Calculated properties

At the HSE06 level, BaMnPF (P4/nmm) shows a calculated least direct gap of 1.91 eV.
According to HSE06, Na3GaF6 (P21/c) has a calculated least direct gap of 8.66 eV.
When GaSbO4 (tetragonal, P42/mnm) is measured, the density is 6.57 g/cm³ (powder, from lattice parameters, X-ray density). According to HSE06, orthorhombic GaSbO$_{4}$ (Cmmm) has a calculated least direct gap of 3.16 eV, a density of 6.58 g/cm³ and an energy above competing phases of -99 meV/atom.
According to HSE06, tetragonal Cu$_{4}$HfTe$_{4}$ (I-42m) has a calculated least direct gap of 2.29 eV.
Experimentally, Sr2InTaO6 (P21/c) has a band gap of 3.84 eV (powder, diffuse reflectance). According to HSE06, tetragonal Sr$_{2}$InTaO$_{6}$ (I4/m) has a calculated least direct gap of 5.95 eV, a calculated band gap with spin-orbit coupling of 5.93 eV, a density of 7.03 g/cm³ and an energy above competing phases of 8 meV/atom.
At the r²SCAN+U+rVV10 level, trigonal BaCoTeO$_{6}$ (P312) shows a calculated least direct gap of 1.90 eV.
At the HSE06 level, rhombohedral Sr$_{3}$Nb$_{2}$O$_{8}$ (R-3m) shows a calculated least direct gap of 5.89 eV.
At the HSE06 level, monoclinic CuCd$_{2}$GaSe$_{2}$S$_{2}$ (Cm) shows a calculated least direct gap of 1.09 eV.
According to HSE06, monoclinic SrTi$_{2}$O$_{5}$ (C2) has a calculated least direct gap of 4.18 eV and a calculated band gap with spin-orbit coupling of 3.55 eV.
At the HSE06 level, monoclinic HfSnO$_{4}$ (P2/c) shows a calculated least direct gap of 5.31 eV, a calculated band gap with spin-orbit coupling of 5.27 eV, a density of 8.29 g/cm³ and an energy above competing phases of 28 meV/atom.
As measured, Cu2InGaTe4 (alloy, I-42d) has a band gap of 1.27 eV (film, optical absorption). At the HSE06 level, Cu2InGaTe4 (I-4) shows a calculated least direct gap of 1.16 eV and a calculated band gap with spin-orbit coupling of 0.90 eV.
According to r²SCAN0, Sr3Al3NbSi2O14 (P321) has a calculated least direct gap of 6.96 eV, a density of 4.11 g/cm³ and an energy above competing phases of -3 meV/atom.
According to HSE06, tetragonal In$_{2}$GeSe (I-42d) has a calculated least direct gap of 0.39 eV, a density of 5.33 g/cm³ and an energy above competing phases of 20 meV/atom.
At the HSE06 level, SiTe (Cmc21) shows a calculated least direct gap of 1.08 eV.
At the HSE06 level, rhombohedral MgScAlO$_{4}$ (R3m) shows a calculated least direct gap of 6.11 eV.
According to HSE06, orthorhombic HfV$_{2}$O$_{6}$ (Pbcn) has a calculated least direct gap of 2.21 eV, a density of 6.84 g/cm³ and an energy above competing phases of 30 meV/atom.